BeCu2SiS4 in I-42m, tetragonal, +2% biaxial strain in the (100) plane / r²SCAN / static dielectric constant: 8.7
Ti4Mo in C2/m, monoclinic / EAM (force field) / bulk modulus: 124 GPa
Nowotny–Juza LiZnP, -2% biaxial strain in the (111) plane / GGA-PBEsol / volume: 14.7 Å³ per atom [experimental value: unstrained LiZnP (F-43m): volume = 16.08 Å³/atom (diffraction)]
HgCd2SSe2 in P3m1 / MS-B86bl / volume: 28.5 Å³ per atom
wolframite-type ScTaO4 in P2/c, +2% uniaxial strain along [100] / r2SCAN+D3(BJ) / static dielectric constant: 22.1
ZrZnGe2 in P4/nmm / r²SCAN / resistivity from phonons at 300 K (in the basal plane): 19.38 μΩ cm / resistivity from phonons at 300 K (along c): 81.36 μΩ cm / electron-phonon coupling constant λ: 0.156 / electrons' mean free path at 300 K: 18.81 nm
Na2LiRhH6 in P-3m1, trigonal / TPSS / calculated smallest direct gap: 3.366 eV
Na2InGaS4 in I-42m, tetragonal / LDA / formation energy: -0.95 eV per atom
BaSrZn in P4/mmm, tetragonal / PET-MAD-S 1.6 (machine-learned potential) / bulk modulus: 16 GPa
ScYN2 in Pmmn, orthorhombic / r²SCAN / calculated band gap: 0.45 eV
SrLa2SnO6 in R-3, -4.5% uniaxial strain along [11-20], other dimensions held / WC / energy relative to the unstrained cell: 21.65 meV/atom / uniaxial stress, positive in tension: -10.02 GPa
Hf2TiC2 in R-3m, rhombohedral / PET-OMAD-S (machine-learned potential) / lowest optical phonon at the zone centre (negative if imaginary): 89.52 cm⁻¹